First-principles data

HSE06 run on tetragonal Sc2CuSe4 in I41/amd finished: density of states within about 0.4 eV of the Fermi energy = 0.352 states/eV per atom
r²SCAN run on Y2RuCoSi2 in P-4m2, neutral Y vacancy, 24-atom cell, from the pure elements finished: formation energy E_f = 3.40 eV
PBEsol run on L10 NiFe, (110) face, slab thickness = 3.5 Å finished: magnetic moment per atom = 1.82 μB/atom
LDA run on cubic Rb2MnHgCl6 in Fm-3m, (100) face, slab thickness = 10.8 Å (remark: not the ground state) finished: highest spin moment of any atom = 4.493 μB
EV93 run on MgZr3Ti2 in P4/mmm, In substituting for Mg, 1 in 4 finished: density of states within about 0.4 eV of the Fermi energy = 1.135 states/eV per atom
r²SCAN run on CaLaGaSi in Amm2 finished: density of states within about 0.4 eV of the Fermi energy = 0.452 states/eV per atom
r²SCAN run on orthorhombic dicesium sulfide in Pnma, (110) face, slab thickness = 13.5 Å finished: E_surf = 0.21 J m-2
HSE06 run on NiGe in P4/nmm, (001) surface, 14.4 Å film (remark: doubtful: it includes the strain energy of another functional's geometry) finished: E_surf = 1.49 J m-2
HISS run on monoclinic Zn2HfO4 in C2/m, Sb_Zn defect, 1 out of 10 finished: calculated width of the largest electronic gap close to EF = 2.056 eV, calculated energy gap between occupied and unoccupied states = 2.041 eV, net μ_spin per cell = 1 μB, highest spin moment of any atom = 0.155 μB
HSE06+D3 run on rhombohedral La2GeI2 in R-3m, sheet, 1L finished: EA = 4.40 eV
vdW-DF2 run on cubic Sc3AlO in Pm-3m, neutral Al_Sc defect, 40-atom host supercell finished: density of states within about 0.4 eV of the Fermi energy = 0.684 states/eV per atom
HSE06 run on Ag2MnCr2S6 in C2/m finished: a = 6.065 Å, length of lattice vector b = 10.48 Å, lattice parameter c = 7.377 Å, mass density = 4.097 g/cm3, mean NN distance = 2.366 Å, β (conventional cell) = 101.3 °
rev-vdW-DF2 run on monoclinic LaRuSi2 in P21/m, (010) face, slab thickness = 8.2 Å finished: density of states within about 0.2 eV of the Fermi energy = 0.552 states/eV per atom
optPBE-vdW run on tetragonal Ta3Pt4 in I4/mmm, (110) face, slab thickness = 7.1 Å finished: calculated energy band gap = 0.00 eV
HSE06 run on cubic BeCd3Se4 in P-43m, Ga_Cd defect, 1 out of 12 finished: calculated width of the largest electronic gap close to EF = 1.763 eV, calculated energy gap between occupied and unoccupied states = 0.000 eV
HSE12 run on CdI2-type cobaltous bromide, sheet, thickness of 2 layers finished: calculated energy band gap = 4.25 eV [observed: CoBr2 (P-3m1): band gap 3.0 eV (film, 1 layer, scanning tunnelling spectroscopy)]
HSE06 run on monoclinic Sc2Ge2Se5 in Cm, (010) face, slab thickness = 5.5 Å finished: ionization potential (IP) = 5.52 eV
HSE03 run on Ag2GaBO4 in I-4, (100) surface, 7.3 Å film finished: EA = 3.82 eV
HSE06 run on trigonal ordered Hg0.5Zn0.5Te in P3m1, Sb_Te defect (next to 4 Hg), 1 out of 16 finished: calculated width of the largest electronic gap close to EF = 0.447 eV, calculated energy gap between occupied and unoccupied states = 0.000 eV
HSE06 run on Y3PtZn3Si2, (10-10) film, about 12 Å thick (on the ordered crystal's own axes), with Lu for the outermost Y finished: calculated energy band gap = 0.00 eV
r2SCAN+rVV10 run on tetragonal BeCN2 in I-42d, Ge_N defect, 1 out of 24 finished: net μ_spin per cell = 1 μB, highest spin moment of any atom = 0.080 μB
HSEsol run on NbWS2Te2 in Cm finished: calculated energy band gap = 0.00 eV
HSE06 run on cubic Ba4Fe3PbO12 in Im-3m finished: highest spin moment of any atom = 3.688 μB
vdW-DF2 run on Au5Ag6Cu in Immm, (001) surface, 18.1 Å film finished: work function = 5.08 eV
HSE06 run on monoclinic AgAs2 in P21/c finished: calculated Eg (direct) = 1.244 eV, hole effective mass (harmonic mean over directions) = 0.423 m_e
HSE06 run on triclinic MgCd4S3Se2 in P1 finished: calculated width of the largest electronic gap close to EF = 1.830 eV, calculated energy gap between occupied and unoccupied states = 1.830 eV
r²SCAN run on orthorhombic Ba2Mg2PbGe in Imma finished: density of states within about 0.4 eV of the Fermi energy = 0.137 states/eV per atom, Voigt–Reuss–Hill shear modulus = 22.49 GPa, E_Hill = 54.72 GPa, ΔE_mix vs. P4/nmm BaMgPb and P4/nmm BaMgGe = 16.76 meV per atom, Poisson's ratio νH in the Hill approximation = 0.217, polycrystalline longitudinal elastic wave velocity vl = 3.430 km/s
PBEsol run on triclinic ordered InTe0.5S2.5 in P1 (remark: doubtful) finished: electron band mass = 0.88 m_e
PBEsol run on tetragonal CaLa4Se5 in I4/m, neutral C_i defect, pure-element reservoirs, 30-atom supercell finished: formation energy E_f = 2.32 eV
HISS run on tetragonal NbIr8 in I4/mmm, (110) face, slab thickness = 17.4 Å finished: calculated energy band gap = 0.00 eV
PBEsol run on V2Se3, sheet finished: calculated energy gap between occupied and unoccupied states = 0.000 eV
HSE06 run on monoclinic RbTlS in C2/m, neutral V_Tl defect, 36-atom host supercell finished: calculated width of the largest electronic gap close to EF = 1.901 eV, calculated energy gap between occupied and unoccupied states = 0.047 eV, net μ_spin per cell = 1 μB, highest spin moment of any atom = 0.118 μB